Calculations on rhombohedral B2NAs (#160) (constrained to the B2NP lattice) with PBEsol yield a mean nearest-neighbour (NN) spacing of 1.661 Å and a mean bond length between the As site and its 4 nearest neighbours of 1.910 Å.

Calculations on hexagonal WTaB4 (#187) with PET-OMat-S (machine-learned potential) (remark: without LO-TO splitting) yield a maximum zone-center phonon frequency (no LO-TO splitting) of 896 cm-1.

With rev-vdW-DF2, we obtain for TiNbRuAl (F-43m) (at 5 GPa) a computed band gap of 0.00 eV.

Calculations on orthorhombic SnZnAg6 (#25) ((100) in-plane biaxial strain of +1.2%) with PBEsol yield a D(E) averaged from about 0.2 eV below to about 0.2 eV above E_F of 0.327 states/eV per atom and an average in-plane stress (σ_xx + σ_yy)/2 (tensile > 0) of 1.700 GPa.

With MACE-MPA-0 (machine-learned potential), we obtain for orthorhombic InPO4 (indium phosphate) (#65) a bulk modulus of 193 GPa. Measurements on InPO4 (Cmcm) find a bulk modulus of 97 GPa (powder, synchrotron XRD in a diamond anvil cell).

With r²SCAN, we obtain for hexagonal VCsBr3 (#194) ((10-10) in-plane biaxial strain of +3%) (remark: not the ground state) a magnetic moment of 0.60 μB per atom.

With PBE+D3(BJ), we obtain for AuO2 (Cmcm) (-0.8% uniaxial strain along [100]) a D(E) averaged from about 0.2 eV below to about 0.2 eV above E_F of 0.772 states/eV per atom, an E_strain of 0.834 meV atom⁻¹ and a uniaxial stress (+ tensile, − compressive) of -2.499 GPa.

With PBEsol, we obtain for rutile titanium dioxide (#136) an average ε_∞ of 7.957 and a zero-frequency electronic refractive index (directional average) of 2.821. When TiO2 (P42/mnm) is measured, the electronic permittivity is 7 (rutile) and the refractive index is 2.7 (rutile, in air).

Calculations on rhombohedral Ti2NiFeO6 (#146) ((0001) in-plane biaxial strain of +2%) with PBE yield a computed band gap of 0.00 eV.

With PBE0@PBE, we obtain for WMoS4 (P-6m2) (+3% biaxial strain in the (0001) plane, other dimensions held) a computed E_g^dir of 2.402 eV. When unstrained WMoS4 (alloy, P63/mmc) is measured, the smallest direct gap is 1.92 eV (80 K, reflectance).

With HSE06@PBE, we obtain for trigonal ordered W0.5Mo0.5STe (#156) (+1.6% [1-100] uniaxial strain) a computed band gap of 0.62 eV.

Calculations on tetragonal Bi6GaIn5 (#115) with r²SCAN (remark: doubtful: it includes the strain energy of another functional's geometry) yield a formation enthalpy of 0.02 eV/atom.

With PET-OMat-S (machine-learned potential), we obtain for rhombohedral Fe4CuCaO8 (#160) (remark: without LO-TO splitting) a maximum zone-center phonon frequency (no LO-TO splitting) of 634 cm-1.

With LDA (VWN), we obtain for tetragonal Hg2Cu2N (#123) a D(E) averaged from about 0.2 eV below to about 0.2 eV above E_F of 0.357 states/eV per atom.

Calculations on monoclinic Fe7Mn (#10) with PET-OMat-S (machine-learned potential) yield a Hill shear modulus of 82.80 GPa and an isotropic Young's modulus in the Voigt–Reuss–Hill (VRH) scheme of 210.1 GPa.

Calculations on cubic Cd3AsSb (#221) with PBEsol yield a D(E) averaged from about 0.2 eV below to about 0.2 eV above E_F of 0.890 states/eV per atom.